Crystal; Space group; Case; Method; Result; experimental value
α-CdSO4; Pmn21; -; DFT (PBE); "lattice parameter along the a axis 6.561 Å; cell length b 4.866 Å; unit-cell edge length c 4.894 Å; ρ 4.432 g/cc; average nearest-neighbor distance 1.625 Å; shortest interatomic distance 1.485 Å"; a = 6.558, b = 4.698, c = 4.719 Å (diffraction, on the paper's own axes), density 4.69 g/cm³ (orthorhombic, 298 K)
trigonal Mg3O2Se; P-3m1; (11-20) facet, d_slab = 6.6 Å; DFT (PBE); IP 4.44 eV; -